compound	symmetry	system	method	remark	result	measured
AlAs₂Ga₂P	#156	-	DFT (PBEsol)	-	hole mass (harmonic mean over directions) 0.165 m_e; shear modulus (Hill average) 44.35 GPa; Young's modulus (Hill average) 111.1 GPa; elastic constant C11 141.7 GPa; elastic constant C12 45.23 GPa	-
F₄KNaNi	#42	(110) in-plane biaxial strain of -2%	r2SCAN meta-GGA	-	lattice constant a 5.461 Å; lattice constant b 5.675 Å; lattice constant c 12.15 Å; density 3.470 g/cm³; mean distance to the nearest neighbour 2.077 Å; shortest distance from K to its first shell of neighbours 2.398 Å	-
SnSiO4	Cmmm	+1.5% biaxial strain in the (001) plane, other dimensions held	rigid-ion Morse (force field)	-	energy relative to the unstrained cell 8.343 meV/atom; mean in-plane stress, positive in tension 8.489 GPa	-
corundum-type In₂O₃	#167	-	LDA (VWN)	doubtful: it includes the strain energy of another functional's geometry	energy relative to the Ia-3 structure 23.58 meV/atom	-
GeSi	#38	(100) in-plane biaxial strain of +2.4%	PBE0	-	calculated band gap 1.28 eV	Si0.5Ge0.5 (alloy, amorphous): optical gap = 1.45 eV (film, hydrogenated a-Si,Ge:H, about 50 at.% Ge, glow discharge, Tauc plot)
AgAlCoTi	#99	-3.6% (001) biaxial strain, out-of-plane dimension fixed	MACE-MPA-0 (machine-learned potential)	-	lowest optical phonon at the zone centre (negative if imaginary) 111.1 cm⁻¹	-
CHf₂N	#227	-	DFT (PBE)	-	density of states within about 0.4 eV of the Fermi level 0.220 states/eV per atom	-
NaBiF4	R-3m	-	r²SCAN+D3(BJ)	doubtful	electron effective mass 1.39 electron masses	-
S₂W	-	ultrathin sheet, biaxial in-plane strain ε = -0.8%	Stillinger-Weber (force field)	-	energy relative to the unstrained cell 1.798 meV/atom; mean in-plane stress, positive in tension -1.297 N/m	-
CrMo₃N₂	#12	-	DFT (PBE)	-	formation energy -0.28 eV per atom	-
CdMnSeTe	#156	-	DFT (PBE)	-	volume 24.2 Å³ per atom	-
BaHf₂O₆Sr	#123	(001) in-plane biaxial strain of +0.8%	vdW-DF-cx	-	volume 14.4 Å³ per atom	-
AlAs₆Ga₅	#156	+0.8% strain applied along the [11̄00] axis	DFT (PBE)	-	volume 24.0 Å³ per atom	-
MoO₆W	#38	-	DFT-LDA	-	volume 13.6 Å³ per atom	-
O₂Si	#70	(001) in-plane biaxial strain of +1%	HSE06@PBE	-	calculated smallest direct gap 7.489 eV	unstrained O2Si (P42/mnm): optical gap = 8.75 eV (single crystal, 290 K, optical absorption threshold)
beta-GaSe	#194	-	DFT-LDA	-	formation energy -0.57 eV per atom	GaSe (P-6m2): formation enthalpy = -159 kJ/mol, or -0.824 eV/atom (298 K)